Computed values

trigonal HgZnSe2 (space group P3m1, no. 156), using the CdHgSe2 cell parameters / MS2 / calculated band gap: 0.00 eV
wurtzite zinc oxide (space group P63mc, no. 186), -2% strain applied along the [0001] axis / HSE06@PBE / calculated band gap: 2.62 eV [lab value: unstrained ZnO (P63mc): band gap 3.3 eV (298 K)]
rhombohedral SnPbSe2 (space group R-3m, no. 166) / HSE06@PBE (remark: doubtful: the step to a band edge, which was taken from another method's bands, may not hold here) / calculated band gap: 0.00 eV
rhombohedral B6P (boron subphosphide) (space group R-3m, no. 166) / r2SCAN / calculated band gap: 2.70 eV [lab value: band gap 3.3 eV (boron carbide type, 300 K, indirect, E perpendicular to c, optical absorption)]
cubic TlCl (thallium chloride) (space group Fm-3m, no. 225), using the CsCl cell parameters / PBE0 / calculated band gap: 4.43 eV [lab value: unstrained TlCl (Pm-3m): band gap 3.2 eV (single crystal, luminescence excitation spectra)]
ε-tantalum nitride (space group P-62m, no. 189), strained +4.5% in shear between [11-20] and [1-100] / PBEsol / calculated band gap: 0.00 eV [lab value: unstrained TaN (ε, hexagonal, P-62m): band gap 0 eV (a metal, no gap)]
wurtzite silicon carbide, P = 6 GPa / GFN1-xTB (tight binding) / calculated band gap: 2.64 eV [lab value: SiC (2H, P63mc) at ambient pressure: band gap 3.2 eV]
rhombohedral CdCN2 (cadmium cyanamide) (space group R-3m, no. 166), P = 10 GPa / LDA / calculated band gap: 2.11 eV
rutile GeO2 (space group P42/mnm), -3.6% biaxial strain in the (001) plane, other dimensions held / HSE06 / calculated band gap: 4.54 eV [lab value: unstrained GeO2 (rutile, P42/mnm): band gap 4.68 eV (10 K, optical absorption)]
tetragonal KCsCl2 (space group P4/mmm, no. 123) / PBEsol / calculated band gap: 4.57 eV
RbO3Br (space group R3m), +1% biaxial strain in the (0001) plane / HSE06@PBE / calculated band gap: 5.32 eV
tetragonal InCuAg2 (space group I-4m2, no. 119), using the Ag2CuAl cell parameters / PBE+D3 / calculated band gap: 0.00 eV
ScTaO4 (space group I-4m2) / PBEsol / calculated band gap: 2.67 eV
NaCl-type sodium hydride / GLLB-SC / calculated band gap: 7.95 eV
Bi2O2Se (space group I4/mmm) / GW (G0W0 from PBE) / calculated band gap: 1.11 eV
cubic Pd2LiGe (space group Fm-3m, no. 225), using the LiPd2Sn cell parameters / PBEsol / calculated band gap: 0.00 eV [lab value: unstrained Pd2LiGe (Fm-3m): band gap 0 eV (a metal, no gap)]
wurtzite CuCl (space group P63mc) / PW91 / calculated band gap: 0.71 eV [lab value: CuCl (γ, F-43m): band gap 3.39 eV]
trigonal GaB2P3 (space group P3m1, no. 156) / r2SCAN / calculated band gap: 0.18 eV
monoclinic Bi2Mg2Ba (space group C2/m, no. 12) / HSE06@PBE / calculated band gap: 1.18 eV
antifluorite potassium hexachloroplatinate (space group Fm-3m, no. 225) / HSE06@PBE / calculated band gap: 3.11 eV
galena (PbS) (space group Fm-3m) / GW (G0W0 from PBE) / calculated band gap: 0.71 eV [lab value: band gap 0.42 eV (300 K)]
cubic AlSb (aluminum antimonide) (space group F-43m, no. 216) / LDA (VWN) / calculated band gap: 1.17 eV [lab value: band gap 1.6 eV]
inverse perovskite lithium barium fluoride, P = 8 GPa / GW (G0W0 from PBE) / calculated band gap: 9.96 eV [lab value: LiBaF3 (Pm-3m) at ambient pressure: band gap 9.8 eV]
Ag3Cu3Sn2 (space group P-6m2) / AM05 / calculated band gap: 0.00 eV